Q: What does SevenNet-l3i5 (machine-learned potential) give for ZrCo₂BSi (I4mm) (remark: without LO-TO splitting)?
A: The top optical phonon is 506 cm-1.

Q: What does LDA give for CdI2-type VI₂ (ε_[11̄00] = -1.5%, uniaxial)?
A: The volume is 30 Å³/atom.

Task: estimate the r2SCAN-L result for ordered BaS₀.₂₅Se₀.₇₅ (Cmmm).
Answer: hole mass (harmonic mean over directions) 0.587 m_e

In experiments on AgGaO2 (Pna21), the volume is 13.59 Å³/atom (293 K, diffraction).
Task: estimate the PET-OMAD-S (machine-learned potential) result for AgGaO₂ (C2/m).
Answer: volume 12 Å³/atom

Q: What does optB88-vdW give for AlGeS₂ (R3̄m) (cell parameters taken from AlSnS₂) (remark: doubtful: the average over energy may be far from the value at the Fermi level itself, and can even change the other way)?
A: The density of states within about 0.2 eV of the Fermi level is 0.390 states/eV per atom.

Task: estimate the PBEsol result for Co₈N (Fm3̄m) (shear strain of +4.5% between the [001] and [110] directions) (remark: without LO-TO splitting).
Answer: top optical phonon 619 cm-1

Q: What does r2SCAN give for Cd3HgSSe3 (Pm)?
A: The volume is 28 Å³/atom.

Task: estimate the PBEsol result for BaRhSiO6 (P312) (remark: doubtful).
Answer: bulk modulus 108 GPa

Task: estimate the PBEsol result for Nb₂VMn₃ (P4/mmm).
Answer: elastic constant C33 467.3 GPa, elastic constant C44 69.33 GPa, Poisson's ratio (Hill average) 0.320, longitudinal speed of sound in a polycrystal 6.669 km/s, transverse speed of sound in a polycrystal 3.429 km/s and elastic Debye temperature 485.2 K

Task: estimate the PBEsol result for delafossite AgInO₂ ((112̄0) biaxial strain, ε = -0.8%).
Answer: energy relative to the unstrained cell 1.672 meV/atom and mean in-plane stress, positive in tension -2.087 GPa

Q: What does PBEsol give for In₃AlN₃Sb (R3m)?
A: The energy of formation is -0.1 eV/atom.

Task: estimate the PET-MAD-S 1.6 (machine-learned potential) result for CsLiHgTe₂ (Cmme).
Answer: energy of formation -0.9 eV/atom

Q: What does SevenNet-0 (machine-learned potential) give for ordered ZnS₀.₈Se₀.₂ (Cm) (remark: without LO-TO splitting)?
A: The top optical phonon is 287 cm-1.

Task: estimate the r2SCAN result for Nb₂P₃ (P6̄m2).
Answer: phonon-limited resistivity at 300 K 113 μΩ cm

Task: estimate the optB86b-vdW result for Ti2WAl3 (Cmmm).
Answer: volume 16 Å³/atom

Q: What does PET-OMAD-S (machine-learned potential) give for W₆PbGe₂P₃ (Cmm2)?
A: The energy of formation is 0.1 eV/atom.